Simulation summary

With HSE06, we obtain for a (0001)-oriented surface of hexagonal VRu3 intermetallic (space group #194) (8.4-Å-thick slab) a theoretical band gap of 0.00 eV. Calculations on hexagonal hafnium gold tin nitride Hf4AuSnN2 (space group #187) with r²SCAN yield a volume of 16.2 Å³/atom. Experimentally, undoped Lu2Si2O7 (C2/m) has an optical gap of 7.15 eV (10 K, exciton peak in synchrotron VUV luminescence excitation). Calculations on H at the O position (H_O) (site 3 of 3) in beta-Lu2Si2O7 (site fraction 1/28) with r2SCAN+rVV10 yield a theoretical widest gap near the Fermi level of 2.970 eV and a theoretical gap between filled and empty levels of 1.510 eV. Calculations on rhombohedral Zn3CdS2Te2 (space group #160) with HSE06 yield a theoretical widest gap near the Fermi level of 0.699 eV and a theoretical gap between filled and empty levels of 0.699 eV. With evGW@r2SCAN, we obtain for Ge at the B position (Ge_B) in trigonal Ba2BO3Br (space group #164) (site fraction 1/6) a theoretical gap between filled and empty levels of 3.232 eV. With LDA, we obtain for the (010) surface of CaCuIn2 (space group Cmcm) (10.6 Å film) a work function of 2.76 eV. Calculations on orthorhombic Ti2Zr2Si3GeTe4 (space group #42) with HSE06 (remark: doubtful: it relaxed to a cell whose proportions differ from the given one's by over 8%) yield a density of states within about 0.4 eV of the Fermi level of 0.212 states/eV per atom and an energy of mixing from ZrTiGe2Te2 and ZrTiSi2Te2 in the P4mm structure of 2.319 meV/atom. Calculations on the (100) surface of CsRbPdSe2 (space group Imm2) (15.3 Å film) with rev-vdW-DF2 (remark: doubtful: it includes the strain energy of another functional's geometry) yield a surface energy of 0.71 J/m2. Calculations on tetragonal sodium chromium oxide Na2CrO4 (100) (space group #121) (5.5-Å-thick slab) with HSE06 yield a theoretical band gap of 4.72 eV. With PBEsol, we obtain for orthorhombic Pt8CuAg3Ga4 intermetallic (space group #71) a density of states within about 0.4 eV of the Fermi level of 0.269 states/eV per atom and an energy of mixing from Pt2CuGa and Pt2AgGa in the I4/mmm structure of -1.406 meV/atom. With WC, we obtain for the (11-20) surface of Co3Al4 (space group R3m) (6.8 Å film) a density of states within about 0.2 eV of the Fermi level of 0.826 states/eV per atom, a spin polarisation near the Fermi level of -43.44 % and a largest spin moment on one atom of 1.536 μB. Calculations on the (100) surface of CrMnSb2O8 (space group Cmmm) (9.6 Å film) with HSE12s (remark: not the ground state) yield a net moment of 0.47 μB/atom. With PET-OMat-S (machine-learned potential), we obtain for tetragonal Hf2MoPd intermetallic (space group #123) a bulk modulus of 150 GPa. Calculations on tetragonal nickel hafnium germanide Ni2HfGe2 (space group #129) with r²SCAN yield an energy of formation of -0.48 eV/atom. With r2SCAN+D3(BJ), we obtain for trigonal Hf3S4Te2 (space group #156) a lattice constant a of 3.730 Å and a lattice constant c of 18.67 Å. Calculations on Ba substituting for Sr (16-fold site) in Sr2Pd5P2 (space group P4/mmm) (1 in 8) with HSE06 yield a substitution energy of 0.58 eV. Calculations on trigonal hafnium silicide Hf5Si4 (space group #162) with HSE12s yield a density of states within about 0.4 eV of the Fermi level of 0.358 states/eV per atom. Calculations on a neutral Ir vacancy (V_Ir) (next to 3 Ca and 6 Sn) in trigonal CaIrSn intermetallic (space group #157) (relative to the pure elements, supercell of 27 atoms) with revTPSS (remark: doubtful: it includes the strain energy of another functional's geometry) yield a defect formation energy of 1.49 eV. Calculations on tetragonal silver copper aluminum telluride AgCuAl2Te4 (space group #121) with r²SCAN yield an energy of formation of -0.41 eV/atom. With PBEsol, we obtain for hexagonal zirconium titanium germanide ZrTiGe (10-10) (space group #189) (6.1-Å-thick slab) a work function of 3.77 eV. Calculations on a neutral Cd vacancy (next to 4 Se) in Cd4SSe3 (space group Amm2) (32-atom cell, from the pure elements) with MACE-MPA-0 (machine-learned potential) yield a defect formation energy of 2.15 eV. With LDA, we obtain for the (001) surface of Pt2Ni5 (space group I4/mmm) (12.0 Å film) a net moment of 0.53 μB/atom. With PET-MAD-S 1.6 (machine-learned potential), we obtain for Pb at the Sn position (Pb_Sn) in orthorhombic tin silicide SnSi4 (space group #44) (site fraction 1/10) a substitution energy of 0.69 eV. With r²SCAN, we obtain for tetragonal MnCu2Ni intermetallic (space group #123) a volume of 11.9 Å³/atom. With HSE06, we obtain for As at the Si position (As_Si) (10-fold site) in rhombohedral cobalt gold silicide Co2AuSi4 (space group #166) (site fraction 1/16) a density of states within about 0.4 eV of the Fermi level of 0.283 states/eV per atom. With PBE0-1/3, we obtain for Zr at the Lu position (Zr_Lu) in orthorhombic strontium lutetium copper selenide SrLuCuSe3 (space group #63) (site fraction 1/6) a theoretical gap between filled and empty levels of 2.058 eV, a net spin moment of the cell of 1 μB and a largest spin moment on one atom of 0.631 μB. With PBEsol, we obtain for Ga at the In position (Ga_In) (next to 8 In and 4 Sn) in tetragonal In3Sn4 intermetallic (space group #139) (site fraction 1/15) a lattice constant a of 3.526 Å, a lattice constant c of 29.15 Å, a mean distance from the doped site to its 12 nearest neighbours of 3.283 Å and a change in volume per atom of -0.814 %. With HISS, we obtain for orthorhombic nickel zirconium germanide Ni2Zr2Ge3 (space group #63) a density of states within about 0.4 eV of the Fermi level of 0.279 states/eV per atom. Calculations on the (11-20) surface of In3Cu2Co2Sb3 (space group P3m1) (6.2 Å film) with HSE06 yield a work function of 4.13 eV. Calculations on a neutral Mg-on-Cu antisite (14-fold site) in Mg5RhCu4 (space group P4/mmm) (40-atom cell) with PBEsol yield a density of states within about 0.4 eV of the Fermi level of 0.315 states/eV per atom. Calculations on vanadium at the Nb position in tetragonal Nb2MoNi intermetallic (space group #123) (site fraction 1/16) with r²SCAN yield a density of states within about 0.4 eV of the Fermi level of 0.804 states/eV per atom. With r²SCAN, we obtain for Ru at the Fe position (Ru_Fe) (site 2 of 2) in triclinic lithium iron oxide LiFeO3 (space group #1) (site fraction 1/6) (remark: not the ground state) a net spin moment of the cell of 16 μB and a largest spin moment on one atom of 2.268 μB.